| Crystal | Space group | Case | observed | Functional | Volume per atom [Å³ per atom] |
|---|---|---|---|---|---|
| monoclinic Ag3Pd5 | C2/m, monoclinic | C2/m order with 46% unlike pairs | - | EAM (force field) | 15.5 |
| AlRuNi2C | P4/mmm | - | - | r2SCAN | 11.2 |
| Hf3Mn2Ag | P4/mmm | - | - | LDA | 16.0 |
| trigonal Zr3PtS8 | P-3m1, trigonal | - | - | vdW-DF2 | 23.9 |
| orthorhombic AuIn | Pnma, orthorhombic | +2.4% uniaxial strain along [100] | - | r2SCAN | 21.3 |
| TiHfMn4 | P-3m1 | - | - | HSE06 | 12.9 |
| tetragonal CsNaOsO4 | I-4, tetragonal | +2% uniaxial strain along [001] | - | r2SCAN | 23.4 |
| cubic CrHf2Pd | Fm-3m, cubic | - | - | r2SCAN | 16.9 |
| cubic AuRh7 | Fm-3m, cubic | -2.4% uniaxial strain along [110] | - | HSE06 | 13.8 |
| TiPtTe4 | P2/m | at 4 GPa | - | r²SCAN+D3(BJ) | 24.7 |
| tetragonal ZrSnS4 | P-4m2, tetragonal | -2% uniaxial strain along [001] | - | vdW-DF2 | 25.6 |
| VIrCoGa | F-43m | - | - | N12 | 12.8 |
| SnPb4CGe4 | I-4m2 | - | - | PBEsol | 28.1 |
| cubic IrNi7 | Fm-3m, cubic | -1.5% uniaxial strain along [001] | - | PBEsol | 10.9 |
| monoclinic RhCu4Al5 | C2/m, monoclinic | +3% biaxial strain in the (010) plane | - | HISS | 14.6 |
| monoclinic C8H7NO2 | P21, monoclinic | - | volume = 9.86 Å³/atom (110 K, diffraction) | HSE06+D3 | 9.7 |
| trigonal CoCuSn2 | P-3m1, trigonal | - | - | vdW-DF | 19.4 |
| rhombohedral YRu | R-3m, rhombohedral | - | - | r²SCAN+D3(BJ)-ATM | 20.1 |
| LiTlTiF6 | P312 | - | - | PBEsol | 15.7 |
| rhombohedral Nb4W2RuCu | R-3m, rhombohedral | - | - | r2SCAN | 16.2 |
| tetragonal LaScRh2Te2 | P-4m2, tetragonal | - | - | SCAN0 | 22.6 |
| Co4Cu3 | I4/mmm | - | - | MACE-MPA-0 (machine-learned potential) | 11.4 |
| rhombohedral WTi2Si2C5 | R3m, rhombohedral | at 2.5 GPa | - | PBEsol | 11.7 |
| SnPt2Se6 | C2/m | +0.5% uniaxial strain along [010] | - | PET-MAD-S 1.6+D3(BJ) (machine-learned potential) | 23.5 |
| Be4ZnTe5 | R-3m | - | - | r2SCAN | 20.3 |
| monoclinic Zr3TiS2Se6 | C2/m, monoclinic | - | - | r²SCAN+D3(BJ) | 24.0 |
| rhombohedral ReF6 | R-3, rhombohedral | at 1 GPa | - | rVV10 | 13.1 |
| monoclinic Ba2GeSe2S2 | P21/m, monoclinic | - | - | r2SCAN | 29.7 |
| orthorhombic HfRh5 | Cmmm, orthorhombic | -1% biaxial strain in the (001) plane | - | HSE06 | 14.3 |
| trigonal NaCrS2 | P-3m1, trigonal | - | NaCrS2 (R-3m): volume = 17.67 Å³/atom (4 K, diffraction) | r²SCAN-L | 17.7 |
| AgCuHgSnSe4 | C2 | - | - | PBEsol | 25.8 |
| rhombohedral MgSc2SiS6 | R-3, rhombohedral | - | - | r2SCAN | 19.5 |